## FeCo4Ge, (100)-cut slab, about 15 Å thick (on the ordered crystal's own axes), with Ni for the outermost Co
DFT-r2SCAN results
magnetization M: 1.4 Bohr magnetons per atom

## Mg8Pt2Bi3 in Cmmm, (110) surface, 15.3 Å film
HLE17 results
density of states N(E) averaged over approximately E_F ± 0.2 eV: 0.392 states/eV per atom

## PtSeTe in P3m1
rVV10 results
density of states N(E) averaged over approximately E_F ± 0.4 eV: 0.389 states/eV per atom

## RbZn2BO3Cl2 in R32, Hg_B defect, 1 in 4
TM results
theoretical maximum gap around the Fermi energy: 2.567 eV
theoretical gap between the highest occupied and lowest unoccupied levels: 0.600 eV
experimental value: undoped RbZn2BO3Cl2 (R32): optical gap = 6.26 eV (UV absorption)